* marcasite-type iron diselenide (No. 58): DFT-HSE06 Debye temperature 477 K; vs observed: Debye temperature = 366 K (calorimetric, low-temperature limit)
* Sc3CrO6 (No. 148): MS2 volume 11.3 Å³ per atom
* rock-salt AgF (Fm-3m): BLYP formation energy -1.07 eV per atom; vs observed: formation enthalpy = -204.6 kJ/mol (rock salt (B1), 298.15 K)
* europium (No. 229): B3LYP isotropic shear modulus 8.06 GPa, isotropic Young's modulus 19.8 GPa, isotropic Poisson's ratio 0.226; vs observed: Eu (bcc, Im-3m): shear modulus = 7.9 GPa (300 K), Young's modulus = 18.2 GPa, Poisson's ratio = 0.167
* BaDy2CuO5 (No. 62): revPBE (remark: in its own antiferromagnetic order; 4f moments left out) magnetic moment 0.00 μB per atom
* jamesonite (Pb4FeSb6S14): r²SCAN0 elastic constant C33 50.5 GPa, elastic constant C44 20.8 GPa, elastic constant C66 10.5 GPa
* diamond cubic silicon (No. 227): HSE06+D3 (remark: without LO-TO splitting) highest zone-center phonon 543 cm⁻¹; vs observed: highest zone-centre phonon = 520 cm⁻¹ (diamond cubic, single crystal, micro-Raman)
* α-vanadium pentoxide: DFT-r2SCAN volume 12.7 Å³ per atom; vs observed: volume = 12.80 Å³/atom (292 K, diffraction)